First-principles data

Pd₇Gd₃P₄ (#12) / r2SCAN / atomic volume 17 Å³ per atom [observed: volume 16.67 Å³/atom (293 K, diffraction)]
PrOS (#64) / HSE06 / formation energy -2.7 eV atom⁻¹
Ni₃MoGe₄ (#6) / r2SCAN / atomic volume 14 Å³ per atom
TlBF₄ (thallous tetrafluoroborate) (#141) / r2SCAN / theoretical density 5.35 g/cc / energy relative to competing phases -138 meV per atom / cohesion energy 4.75 eV atom⁻¹
GaP:Be ([Be] = 10^19 cm⁻³, growth temperature 1000 °C, anion share 0.5) / HSE (33% exact exchange) with charged-cell correction / acceptor ionisation energy 0.0392 eV
CsLiRu2As2 (P4mm) / r2SCAN+rVV10 / formation energy -0.5 eV atom⁻¹
HfSiSe (hafnium silicon selenide) (#129), (001) surface / PBE / work function φ 4.7 eV
InBaGeH (#156) / HSE06 / calculated direct band gap 0.86 eV
PbB₂TeO₆ (#148) / r2SCAN+rVV10 / conduction-band effective mass 0.92 m_0
Y₃Te₂Se₂ (#166) / optB86b-vdW / formation energy -1.6 eV atom⁻¹
Fe2AsP (P21/m) / r2SCAN / net magnetization 0.0 μ_B/atom
Sr₆NaN₃I₄ (#166), Te_I defect / r2SCAN+rVV10, against HSE06's band edges / EC − ED 2.20 eV / acceptor CTL w.r.t. VBM 0.60 eV / min(ET − EV, EC − ET) for the deepest defect level 0.60 eV
Ga₃Tc₂Zr₃B (#193), (21-30) surface / r2SCAN / specific surface energy 2.0 J m-2
BaTa2O3(AsO4)2 (R32), neutral O vacancy / PBEsol / total magnetic moment difference (cell with one vacancy minus perfect cell) 0.00 μB
layer of sphalerite-structure SiC 20 micrometres thick containing 5 × 10¹⁵ dopants per cubic centimetre / PBEsol / formation energy relative to the binaries 0.0 meV per atom
Th₂CTeSe (#156) / r2SCAN+D4 / formation energy -1.0 eV atom⁻¹